DFT results

r2SCAN meta-GGA gives CaAu2(CN)4 in C2/m, No. 12 a net moment of 0.00 μB per atom. r2SCAN+rVV10 gives cubic perovskite cesium calcium fluoride a shear modulus of 32 GPa and a Young's modulus of 81 GPa. Measurements on CsCaF3 (Pm-3m) find a shear modulus of 30.6 GPa (Voigt average of measured elastic constants). r2SCAN meta-GGA gives Ca2Pd9B5 in P3m1, No. 156 a density of 7.55 g/cm³, a cohesive energy of 4.86 eV/atom and a states at Fermi level of 0.47 per eV per atom. r2SCAN meta-GGA gives Ca5Si2N6 in C2/m, No. 12 a density of 3.06 g/cm³, an energy above competing phases of 18 meV/atom and a cohesive energy of 5.06 eV/atom. HSEsol predicts that braggite (PdPt3S4) has a net moment of 0.00 μB per atom. the learned potential PET-OMATPES, at its own relaxed structure and not DFT's predicts that MnNi2N in Pbcm, No. 57 has a volume in a learned potential, at its own relaxed structure of 10.15 Å³ per atom, a formation energy in a learned potential, at its own relaxed structures of -0.231 eV per atom and an energy above rivals in a learned potential, at its own relaxed structures of 66 meV per atom. r2SCAN+rVV10 gives Ba2GeTe4 in I-42m, No. 121 a density of 5.32 g/cm³ and a cohesive energy of 3.81 eV/atom. r2SCAN meta-GGA gives Re2O5F in Cmmm, No. 65 a net moment of 0.00 μB per atom. r2SCAN meta-GGA predicts that Lu2Pt in Pnma has a net moment of 0.00 μB per atom. r2SCAN+U gives KMnOCl2 in I4/mcm, No. 140 a net moment of 0.00 μB per atom. r2SCAN meta-GGA gives LaRuC2 in Amm2, No. 38 a net moment of 0.00 μB per atom. r2SCAN+rVV10 gives CsBaAu3 in Pm-3m, No. 221 a density of 6.38 g/cm³, an energy above competing phases of 492 meV/atom and a cohesive energy of 2.99 eV/atom. HSE06 hybrid DFT predicts that CsRbGeF6 in P3m1, No. 156 has a calculated band gap of 8.44 eV. r2SCAN+rVV10 gives LuBiO2I2 in P4mm, No. 99 an energy of formation of -2.02 eV per atom. r2SCAN meta-GGA predicts that LaIrGe in Pnma, No. 62 (NSP calculation) has a density of 10.93 g/cm³, a cohesive energy of 5.87 eV/atom and a states at Fermi level of 0.201 per eV per atom. DD-RSH-CAM with spin-orbit coupling gives Tl2BiF5 in P21/m a calculated band gap of 5.49 eV.